First-principles data

When CsAgThTe3 [#63] is calculated with r2SCAN+rVV10, the volume per atom is 36.9 Å³ per atom.
When Sc4Nb4F27 [#2] is calculated with r2SCAN meta-GGA, the volume per atom is 14.0 Å³ per atom.
When Y3N5 [P4/mmm] is calculated with r2SCAN meta-GGA, the volume per atom is 16.4 Å³ per atom.
We ran r2SCAN+rVV10 on magnesium selenide [#62] (non-spin-polarized) and found that its volume per atom is 22.0 Å³ per atom.
We ran r2SCAN meta-GGA on CsGa4O(OH)3F8 [#6] and found that its volume per atom is 11.4 Å³ per atom.
We ran DFT (PBEsol) on BiPd2RhTe2 [#62] and found that its volume per atom is 20.9 Å³ per atom.
When TiMoSb [#139] is calculated with r2SCAN meta-GGA, the volume per atom is 19.5 Å³ per atom.
When TlSe-type thallium indium sulfide [#140] is calculated with HSE06 hybrid DFT, the volume per atom is 26.5 Å³ per atom. Measurements on TlInS2 (P63/mmc) find a volume of 23.63 Å³/atom (diffraction).